Crystal; Symmetry; System; Functional; Atomic volume [Å3/atom]; observed
calcium difluoride; P63/m; -; r2SCAN meta-GGA; 13.9; CaF2 (Fm-3m): volume 13.59 Å³/atom (diffraction)
PtHfIrO6 (platinum hafnium iridium oxide); P21/c; -; r2SCAN+rVV10; 10.9; -
AlMo3N5; Pmm2; -; r2SCAN meta-GGA; 10.1; -
Cu3Nb2N3S; P1; spin-paired calculation; r2SCAN+rVV10; 12.0; -
YCo(BO3)2; P2/c; -; r2SCAN+U; 10.4; -
Ga8C (gallium carbide); P-1; -; r2SCAN meta-GGA; 18.8; -
CsCe(BO3)(CO3); P-1; -; r2SCAN+rVV10; 14.4; -
Sr2FeAuS4 (strontium iron gold sulfide); Pmc21; -; r2SCAN meta-GGA; 25.8; -
Na2La2TaV3O12; C2; -; r2SCAN meta-GGA; 11.5; -
NbW2Mn4B4 (niobium tungsten manganese boride); I4/mmm; -; r2SCAN meta-GGA; 10.5; -
intermetallic CoNiPd2; Fm-3m; -; r2SCAN meta-GGA; 13.2; -
intermetallic Rh4Zn3Sn; R-3m; -; r2SCAN meta-GGA; 14.1; -
AgCuCdSiSe4; I-4; -; r2SCAN meta-GGA; 23.9; -
HoMnPS; C2/m; -; r2SCAN+rVV10; 20.9; -
AlMoO3(PO4); P21; -; r2SCAN+rVV10; 13.8; -
Ga2SbAs3; P-3m1; -; r2SCAN+rVV10; 20.4; -